First-principles data

Q: What does PBE give for the hafnium titanium aluminum nitride Hf$_{2}$Ti$_{2}$AlN$_{3}$ in P6$_{3}$/mmc (+2% biaxial strain parallel to (0001))?
A: The density of states within about 0.4 eV of the Fermi level is 0.323 states/eV per atom, the energy relative to the unstrained cell is 11.18 meV/atom and the mean in-plane stress, positive in tension is 6.983 GPa.

Q: What does PBEsol give for CuFe$_{2}$Co$_{2}$Ni$_{7}$ intermetallic in P$\bar{4}$m2 (+3.38% [110]/[001] shear strain)?
A: The density of states within about 0.4 eV of the Fermi level is 0.993 states/eV per atom, the spin polarisation near the Fermi level is -55.16 %, the largest spin moment on one atom is 2.632 μB, the energy relative to the unstrained cell is 5.805 meV/atom and the shear stress is 5.196 GPa.

Task: estimate the RPBE+D3 result for SnGeSe$_{4}$ in P$\bar{3}$m1 (+1.5% [0001]/[1$\bar{1}$00] shear strain).
Answer: density of states within about 0.4 eV of the Fermi level 0.248 states/eV per atom

Q: What does PBE give for the zinc nickel oxide ZnNi$_{2}$O$_{4}$ in Imma (-2.25% strain along the [100] axis, no transverse cell relaxation)?
A: The density of states within about 0.4 eV of the Fermi level is 0.518 states/eV per atom, the spin polarisation near the Fermi level is 11.47 %, the largest spin moment on one atom is 1.089 μB, the energy relative to the unstrained cell is 4.071 meV/atom and the uniaxial stress, positive in tension is -6.067 GPa.

Task: estimate the PBEsol result for Ti$_{3}$W$_{3}$Ru$_{7}$ intermetallic in R3m (+1.2% biaxial strain parallel to (0001)).
Answer: density of states within about 0.4 eV of the Fermi level 1.207 states/eV per atom, energy relative to the unstrained cell 5.243 meV/atom and mean in-plane stress, positive in tension 4.952 GPa

Q: What does PBE give for Ta3Nb2VN6 in P-6 (-0.5% uniaxial strain along [0001])?
A: The density of states within about 0.4 eV of the Fermi level is 0.166 states/eV per atom, the energy relative to the unstrained cell is 0.523 meV/atom and the uniaxial stress, positive in tension is -2.900 GPa.

Task: estimate the PBEsol result for the potassium cobalt fluoride KCoF$_{3}$ in P4/mmm.
Answer: density of states within about 0.4 eV of the Fermi level 0.689 states/eV per atom and largest spin moment on one atom 2.582 μB
Experiment gives it an ordered moment of 3.33 μB (powder, for Co, neutron diffraction).

Q: What does PBE give for the niobium chromium nitride Nb$_{2}$CrN$_{3}$ in P$\bar{6}$m2?
A: The density of states within about 0.4 eV of the Fermi level is 0.461 states/eV per atom, the spin polarisation near the Fermi level is 20.33 % and the largest spin moment on one atom is 1.213 μB.